Simulation summary

B2 AuZn in Pm$\bar{3}$m, #221, at 5 GPa by PBEsol (remark: without LO-TO splitting) → maximum zone-center phonon frequency (no LO-TO splitting) 158 cm⁻¹
lanthanum gold boride (LaAu$_2$B$_2$) in I4/mmm, #139 by PET-OMat-S (machine-learned potential) (remark: without LO-TO splitting) → maximum zone-center phonon frequency (no LO-TO splitting) 794 cm⁻¹
gallium aluminum nitride (GaAl$_2$N$_3$) in I$\bar{4}$m2, #119 by PBEsol (remark: without LO-TO splitting) → maximum zone-center phonon frequency (no LO-TO splitting) 765 cm⁻¹
B2 ZrRu in Pm$\bar{3}$m, #221, -3% biaxial strain in the (001) plane by WC (remark: without LO-TO splitting) → maximum zone-center phonon frequency (no LO-TO splitting) 205 cm⁻¹
fluorite-type BaF$_2$, at 7.5 GPa by PBEsol (remark: without LO-TO splitting) → maximum zone-center phonon frequency (no LO-TO splitting) 288 cm⁻¹; vs expt.: BaF2 (fluorite, Fm-3m) at ambient pressure: highest zone-centre phonon 240.9 cm⁻¹ (single crystal, 300 K, Raman spectroscopy)
Ag-Cu-Al compound Ag$_2$CuAl in P3m1, #156 by r2SCAN (remark: without LO-TO splitting) → maximum zone-center phonon frequency (no LO-TO splitting) 300 cm⁻¹
Li-Cu-Zn compound LiCu$_2$Zn in Fm$\bar{3}$m, #225 by PBEsol (remark: without LO-TO splitting) → maximum zone-center phonon frequency (no LO-TO splitting) 431 cm⁻¹
B2 MgAg, at 5 GPa by PBE+D4 (remark: without LO-TO splitting) → maximum zone-center phonon frequency (no LO-TO splitting) 233 cm⁻¹
Hf-Pd compound Hf$_2$Pd in I4/mmm, #139, +0.5% biaxial strain in the (001) plane by PBEsol (remark: without LO-TO splitting) → maximum zone-center phonon frequency (no LO-TO splitting) 173 cm⁻¹
CSi$_5$ in I$\bar{4}$m2, #119 by PBEsol (remark: without LO-TO splitting) → maximum zone-center phonon frequency (no LO-TO splitting) 585 cm⁻¹
MoP in I41md, on the lattice of TaP by PBEsol (remark: without LO-TO splitting) → maximum zone-center phonon frequency (no LO-TO splitting) 397 cm⁻¹; vs expt.: unstrained MoP (P-6m2): highest zone-centre phonon 409 cm⁻¹ (single crystal, Raman at room temperature)
mercury telluride (HgTe) in F$\bar{4}$3m, #216, at 4 GPa by PBEsol (remark: without LO-TO splitting) → maximum zone-center phonon frequency (no LO-TO splitting) 130 cm⁻¹; vs expt.: HgTe (zinc blende, F-43m): highest zone-centre phonon 116 cm⁻¹ (film, 1.5 K, resonant Raman scattering)
strontiofluorite (SrF$_2$) by r2SCAN+rVV10 (remark: without LO-TO splitting) → maximum zone-center phonon frequency (no LO-TO splitting) 295 cm⁻¹; vs expt.: highest zone-centre phonon 383 cm⁻¹ (fluorite, 300 K)
Au-Cu-Sn compound AuCuSn$_2$ in P$\bar{3}$m1, #164 by r2SCAN (remark: without LO-TO splitting) → maximum zone-center phonon frequency (no LO-TO splitting) 204 cm⁻¹
NbMoN2 in Pmm2 by PET-OMat-S (machine-learned potential) (remark: without LO-TO splitting) → maximum zone-center phonon frequency (no LO-TO splitting) 600 cm⁻¹
CuAu-ordered GaP$_{0.5}$As$_{0.5}$ in P$\bar{4}$m2, #115 by PBEsol (remark: without LO-TO splitting) → maximum zone-center phonon frequency (no LO-TO splitting) 345 cm⁻¹
GaYN2 in P-4m2 by PBE (remark: without LO-TO splitting) → maximum zone-center phonon frequency (no LO-TO splitting) 592 cm⁻¹
tin silicide (SnSi$_5$) in I$\bar{4}$m2, #119 by PBE (remark: without LO-TO splitting) → maximum zone-center phonon frequency (no LO-TO splitting) 466 cm⁻¹
Cd-Pt compound CdPt in P$\bar{6}$m2, #187 by PET-OMAD-S (machine-learned potential) (remark: without LO-TO splitting) → maximum zone-center phonon frequency (no LO-TO splitting) 192 cm⁻¹
zirconium titanium tantalum nitride (ZrTi$_2$TaN$_4$) in P4mm, #99 by MACE-MPA-0 (machine-learned potential) (remark: without LO-TO splitting) → maximum zone-center phonon frequency (no LO-TO splitting) 590 cm⁻¹
tungsten tantalum carbide (W$_2$TaC$_3$) in P$\bar{6}$m2, #187 by PBEsol (remark: without LO-TO splitting) → maximum zone-center phonon frequency (no LO-TO splitting) 723 cm⁻¹
W-Ir-Cu compound W$_2$IrCu in Pmm2, #25 by r2SCAN (remark: without LO-TO splitting) → maximum zone-center phonon frequency (no LO-TO splitting) 230 cm⁻¹
ordered Sc$_{0.75}$In$_{0.25}$N in R$\bar{3}$m, #166 by PBEsol (remark: without LO-TO splitting) → maximum zone-center phonon frequency (no LO-TO splitting) 634 cm⁻¹
MgSiS$_3$ in R$\bar{3}$, #148 by PBEsol (remark: without LO-TO splitting) → maximum zone-center phonon frequency (no LO-TO splitting) 462 cm⁻¹